Simulation summary

1. ε-TiO, +1.5% (0001) biaxial strain: HSE03 DOS within ~0.2 eV of EF 0.084 states/eV per atom
2. LuPd5Ge2 (lutetium palladium germanide) [Immm, #71]: PET-OMat-S (machine-learned potential) VRH shear modulus G 37.06 GPa, VRH Young's modulus 101.7 GPa, Voigt-Reuss-Hill Poisson ratio ν_VRH 0.372, speed of sound (longitudinal, polycrystalline) 4.210 km s⁻¹, transverse acoustic velocity vT in polycrystalline form 1.898 km s⁻¹, Debye temperature derived from elastic moduli 246.9 K
3. SnS2 (tin sulfide) [P-6m2, #187]: r2SCAN+D3(BJ) (remark: doubtful) k (589 nm) 0.585
4. Nb3 S4 Se4 Ti1 [P3m1, #156], under an applied pressure of 1.5 GPa: r2SCAN+D3(BJ) spin polarization ratio near the Fermi energy -35.19 %, largest on-site spin moment 0.531 μB
5. CuBiO2 (copper bismuth oxide) [P21/m, #11], (001) biaxial strain, ε∥ = -2.25%, ε⊥ = 0: DFT (PBEsol) (remark: without LO-TO splitting) top zone-centre optical mode 661 cm^-1
6. Ti2Ru4Ni2Al3Si [I4mm]: DFT-LDA DOS within ~0.4 eV of EF 0.384 states/eV per atom
7. MgInSnSb (magnesium indium tin antimonide) [P4mm, #99], +0.75% [001] uniaxial strain: PET-MAD-S 1.6 (machine-learned potential) E(ε) − E(0) 0.004 meV atom⁻¹, longitudinal stress in uniaxial tension (+) or compression (−) 0.033 GPa
8. GaInPAs [Ima2]: optB88-vdW ΔE relative to the Pmm2 configuration 5.269 meV atom⁻¹
9. intermetallic ReWCr10 [P-1, #2], +3% (001) biaxial strain: HSE06 hybrid DFT DOS within ~0.4 eV of EF 0.504 states/eV per atom, E(ε) − E(0) 35.73 meV atom⁻¹, mean in-plane stress (negative in compression) 15.46 GPa
10. GdMn2Si2 (gadolinium manganese silicide) [I4/mmm, #139], -0.8% (001) biaxial strain: DFT (PBEsol) calculated Eg 0.00 eV
11. C14H8S2 [P21/c, #14], under an applied pressure of 4 GPa: HSE06+D3 cell parameter a 16.31 Å, b lattice parameter 7.001 Å, cell parameter along the c axis 7.746 Å, ρ_calc 1.810 g cm⁻³, average nearest-neighbor distance 1.211 Å, shortest bond length from S to its first coordination sphere 1.705 Å
12. α-Sn2P2O7: r2SCAN meta-GGA ρ_calc 4.069 g cm⁻³, average nearest-neighbor distance 1.630 Å, cell parameter a 5.197 Å, b lattice parameter 9.657 Å, cell parameter along the c axis 7.377 Å, angle between the a and c axes of the conventional cell 114.9 deg; vs experiment: Sn2P2O7 (amorphous): density 4.009 g/cm³ (289.6 K, amorphous powder)
13. Ti2S (titanium sulfide) [P63/mmc, #194], fixed Ti2Se cell: DFT-LDA DOS within ~0.2 eV of EF 0.802 states/eV per atom
14. intermetallic Pd2Bi [Cmc21, #36]: optB88-vdW (remark: doubtful: it includes the strain energy of another functional's geometry) ΔHf -0.19 eV atom⁻¹
15. MgSnCl6 (magnesium tin chloride) [P312, #149]: DFT (PBEsol) cell parameter a 6.106 Å, cell parameter along the c axis 5.660 Å, ρ_calc 3.232 g cm⁻³, average nearest-neighbor distance 2.468 Å
16. La2TaNbO8 [C2], -0.8% biaxial strain in the (100) plane: TASK (remark: doubtful) directionally averaged hole effective mass (harmonic mean) 2.040 m₀
17. intermetallic Ti5Mg2 [C2/m, #12], +2.25% [010] uniaxial strain: r2SCAN meta-GGA maximum first-shell bond length around magnesium 3.016 Å, mean strain normal to the load axis -0.875 %
18. CsAgCdSe2 [I-4m2]: HSE06 hybrid DFT ΔHf -0.82 eV atom⁻¹
19. AgZrPO5 [C2/c]: MACE-MPA-0 (machine-learned potential) average volume per atom 14.0 Å^3/atom
20. Zr2TiSi2 [P4/mbm]: r2SCAN meta-GGA ΔHf -0.90 eV atom⁻¹
21. D03 Fe3Si, -3% [111] uniaxial strain: DFT (PBEsol) DOS within ~0.2 eV of EF 0.956 states/eV per atom, Fermi velocity averaged over the Fermi surface 1.875 10⁵ m/s, spin polarization ratio near the Fermi energy 23.34 %, largest on-site spin moment 2.442 μB, longitudinal stress in uniaxial tension (+) or compression (−) -13.82 GPa; vs experiment: unstrained Fe3Si (DO3 ordered, Fm-3m): ordered moment 1.35 μB (for Fe, polarized neutron diffraction)
22. TiTaSTe3 [P3m1]: r2SCAN+rVV10 average volume per atom 25.5 Å^3/atom
23. AgAlTe2 (silver aluminum telluride) [I-42d, #122], under an applied pressure of 1.5 GPa: HSE06 hybrid DFT average volume per atom 29.9 Å^3/atom; vs experiment: AgAlTe2 (I-42d) at ambient pressure: volume 29.31 Å³/atom (diffraction)
24. MgLuNi2P2 (magnesium lutetium nickel phosphide) [P-3m1, #164]: SevenNet-l3i5 (machine-learned potential) B0 104 GPa
25. ordered Ba0.5Sr0.5O [P4/mmm, #123]: r2SCAN+rVV10 calculated Eg 2.52 eV
26. PuBr3, sheet: PBEsol+U ionisation energy 6.39 eV
27. intermetallic Cr3Pt5 [P4/mmm, #123]: r2SCAN meta-GGA transverse acoustic velocity vT in polycrystalline form 2.287 km s⁻¹, Debye temperature derived from elastic moduli 310.7 K
28. WTa2Se6 [P-6m2]: r2SCAN+rVV10 DOS within ~0.2 eV of EF 0.537 states/eV per atom
29. TiNi2Sb (titanium nickel antimonide) [Fm-3m, #225], fixed ZrNi2Sb cell: DFT-LDA magnetic moment per atom 0.00 μB per atom
30. Zr3VMoC5 [Cm]: PET-OMat-S (machine-learned potential) lowest optical phonon frequency at Γ (imaginary shown as negative) 115.3 cm^-1
31. MgTi4Ag2Zn [R-3m]: HSE06 hybrid DFT calculated Eg 0.00 eV
32. B2 O6 Pb1 Sn1 [R-3, #148]: r2SCAN meta-GGA ΔHf -2.18 eV atom⁻¹